| Crystal | Space group | Theory | Volume [Å^3/atom] | experiment |
|---|---|---|---|---|
| SrCaLaBiO6 | Pc | r²SCAN | 15 | - |
| NaCl-type erbium monoantimonide | - | r2SCAN+rVV10 | 28 | volume = 28.46 Å³/atom (diffraction) |